{"compound": "CsI", "space_group": "Fm-3m", "system": "+3% biaxial strain in the (001) plane", "method": "GGA-PBEsol", "lowest optical phonon at the zone centre (negative if imaginary) [cm⁻¹]": 46.67}
{"compound": "cubic BaTiO3", "method": "GGA-PBEsol", "lattice constant a [Å]": 3.970, "density [g/cm³]": 6.189, "mean distance to the nearest neighbour [Å]": 2.149, "shortest distance from Ti to its first shell of neighbours [Å]": 1.985, "longest distance from Ti to its first shell of neighbours [Å]": 1.985, "experiment": "a = 4.012 Å (perovskite), density = 6.017 g/cm³ (cubic, above 393 K)"}
{"compound": "Ge2SiN4", "space_group": "Imma", "system": "-3% biaxial strain in the (001) plane", "method": "GGA-PBE", "hole mass (harmonic mean over directions) [m_e]": 0.956, "mean in-plane stress, positive in tension [GPa]": -14.37}
{"compound": "beta-Ta", "space_group": "P42/mnm", "method": "EAM (force field)", "volume [Å³ per atom]": 18.3, "experiment": "Ta (P-421m): volume = 18.34 Å³/atom (diffraction)"}
{"compound": "ordered InSb0.6As0.4", "space_group": "I-4m2", "system": "(001) biaxial strain, ε = -2.25%", "method": "r2SCAN+SOC", "volume [Å³ per atom]": 31.8}
{"compound": "Sc2In2BN5", "space_group": "R3m", "method": "GGA-PBEsol", "volume [Å³ per atom]": 10.6}
{"compound": "CoNiZn8O10", "space_group": "Cm", "method": "PBE+U", "formation energy [eV per atom]": -1.65}
{"compound": "TiGeO4", "space_group": "Cmmm", "method": "SevenNet-0 (machine-learned potential)", "volume [Å³ per atom]": 10.3}
{"compound": "ordered Sn0.5Ge0.5", "space_group": "R-3m", "system": "(0001) biaxial strain, ε = +1.5%", "method": "GFN1-xTB (tight binding)", "volume [Å³ per atom]": 28.9}
{"compound": "BaPd2P2", "space_group": "I4/mmm", "system": "started as C2/m", "method": "GGA-PBEsol", "remark": "doubtful", "density of states within about 0.2 eV of the Fermi level [states/eV per atom]": 0.432}
{"compound": "CdSn2O3", "space_group": "P21/m", "system": "using the PbSn2O3 cell parameters", "method": "GGA-PBEsol", "mean distance to the nearest neighbour [Å]": 2.139, "mean distance from the Cd site to its 4 nearest neighbours [Å]": 2.241}
{"compound": "Ba2ZrRuO6", "space_group": "P4/mmm", "method": "GGA-PBEsol", "magnetic moment [μB per atom]": 0.18}
{"compound": "face-centered cubic Pd", "method": "r²SCAN", "elastic constant C44 [GPa]": 64.05, "Poisson's ratio (Hill average)": 0.395, "longitudinal speed of sound in a polycrystal [km/s]": 4.521, "transverse speed of sound in a polycrystal [km/s]": 1.885, "elastic Debye temperature [K]": 257.0, "experiment": "C44 = 72 GPa (cubic, single crystal, 298 K, adiabatic), Poisson's ratio = 0.39 (fcc), longitudinal speed of sound = 4540 m/s (fcc, 293 K), transverse speed of sound = 1.958 km/s (298 K, quasi-isotropic), Debye temperature = 275 K (fcc, calorimetric, approximate)"}
{"compound": "MoOs2Al", "space_group": "Fm-3m", "method": "GGA-PBEsol", "lowest optical phonon at the zone centre (negative if imaginary) [cm⁻¹]": 177.5}
{"compound": "CaAgO2", "space_group": "Cmme", "method": "GGA-PBEsol", "calculated band gap [eV]": 0.00}
{"compound": "Cd5MgS5Se", "space_group": "P3m1", "method": "PET-OMAD-S (machine-learned potential)", "volume [Å³ per atom]": 24.9}